- CaYAgS3 [C2/m, No. 12], arsenic-on-sulfur substitution (next to 4 Ag and 2 Y), sublattice concentration 1/18: r2SCAN cell parameter a 17.38 Å, unit cell dimension b 3.868 Å, c lattice constant 8.159 Å, average nearest-neighbor distance at the 6-coordinate dopant site 2.653 Å, per-atom volume change ΔV/V0 0.538 %
- Sr2SnO4 [P42/ncm, No. 138], yttrium-on-strontium substitution, sublattice concentration 1/8: HSE06 calculated width of the largest electronic gap close to EF 3.779 eV, calculated E_LUMO − E_HOMO 0.000 eV [experiment: undoped Sr2SnO4 (Cmce): optical gap = 4.6 eV (roughly, at an unstated temperature, by optical absorption)]
- Ba2CePtO6 [Fm-3m, No. 225], neutral vacant cerium site, supercell of 40 atoms: r2SCAN largest atomic spin magnetic moment 0.370 Bohr magnetons
- ordered CoIn0.2Al0.8 [P4/mmm, No. 123]: rVV10 density of states within about 0.2 eV of the Fermi energy 0.440 states/eV per atom
- TaV2Si6 [C222], neutral Ta vacancy, 36-atom cell, from the pure elements: optB88-vdW (remark: doubtful: it includes the strain energy of another functional's geometry) ΔEf 2.76 eV
- stannite Cu2HgGeS4, phosphorus-on-mercury substitution, sublattice concentration 1/4: r2SCAN calculated E_LUMO − E_HOMO 0.000 eV
- α-Zr2N2S, oxygen-on-nitrogen substitution, sublattice concentration 1/12: HSE06 (remark: doubtful: the k-mesh, or the interpolation on it, may be too coarse) calculated width of the largest electronic gap close to EF 1.447 eV [experiment: Zr2N2S (P63/mmc): optical gap = 2.9 eV (film, nanostructure, 99 nm, ellipsometry)]
- Nb3Mo3SnGe [R3, No. 146]: PBEsol density of states within about 0.4 eV of the Fermi energy 0.474 states/eV per atom
- Te [Pm-3m], (001) surface, 16.2 Å film: HSE06 (remark: doubtful) vacuum work function 4.80 eV [experiment: Te (P3121): work function = 4.7 eV (polycrystal, preferred literature value)]
- V3Ga2, (100) film, around 10 angstroms thick, outermost gallium swapped out for indium: LDA vacuum work function 4.58 eV
- In3Al3B2N8 [Cmm2], neutral Al vacancy (site 2 of 2), 32-atom cell: r2SCAN net spin magnetization integrated over the cell 3 Bohr magnetons, largest atomic spin magnetic moment 0.448 Bohr magnetons
- ordered Hg0.125Zn0.875Se0.125Te0.875 [Pm, No. 6], neutral vacant zinc site (site 7 of 7), 32-atom simulation cell, with respect to the elemental phases: PBEsol (remark: doubtful) ΔEf 1.80 eV
- EuZn2 [Imma, No. 74]: PBEsol enthalpy of formation -0.32 eV/atom
- Sc3CuAl2 [P4/mmm, No. 123], (101) surface plane, t_film = 15.3 Å: PBEsol surface energy σ 1.71 J m-2
- BeZnGe2As4 [I-42m, No. 121], (100) surface plane, t_film = 5.5 Å: HSE06 (remark: doubtful: it includes the strain energy of another functional's geometry) surface energy σ 0.93 J m-2
- Hf2CoAl3 [P63/mmc, No. 194], neutral interstitial boron, supercell of 36 atoms: r2SCAN density of states within about 0.4 eV of the Fermi energy 0.562 states/eV per atom, electron spin polarization in an energy window around EF 4.11 %, net spin magnetization integrated over the cell 8.836 Bohr magnetons, largest atomic spin magnetic moment 1.211 Bohr magnetons
- RbAu2AsS4 [I222, No. 23], (010) surface plane, t_film = 11.8 Å: r2SCAN electron affinity χ 3.93 eV
- Ta2VO6 [P-31m], (11-20) surface, 10.3 Å film: PBEsol+DMFT calculated energy band gap 2.07 eV
- MgCdZn2O4 [I-42m], neutral Mg-on-Zn antisite, 32-atom cell: HSE06 calculated width of the largest electronic gap close to EF 2.593 eV, calculated E_LUMO − E_HOMO 2.593 eV
- InBiSe2 [R-3m, No. 166]: optB86b-vdW (remark: doubtful: it includes the strain energy of another functional's geometry) enthalpy of formation -0.40 eV/atom
- SbSI [C2/m, No. 12], tellurium-on-iodine substitution, sublattice concentration 1/12: DD-PBE0 calculated width of the largest electronic gap close to EF 1.073 eV, net spin magnetization integrated over the cell 1 Bohr magnetons, largest atomic spin magnetic moment 0.477 Bohr magnetons [experiment: undoped SbSI (phase not stated): optical gap = 1.92 eV (optical absorption)]
- In2ScAgPd2 [I4mm, No. 107]: MACE-MPA-0 (machine-learned potential) isotropic aggregate VS 1.741 km/s, Debye temperature (elastic) 219.4 K
- ordered Mg0.5Cd0.25Zn0.25O [I-42m, No. 121]: r2SCAN cell parameter a 4.708 Å, c lattice constant 9.239 Å, density 4.709 g/cm3, mean nearest-neighbour (NN) spacing 2.004 Å, smallest interatomic separation 1.978 Å
- Pb2CdO2I2 [C2/m], sheet, 2 layers: HISS ionization potential (IP) 6.46 eV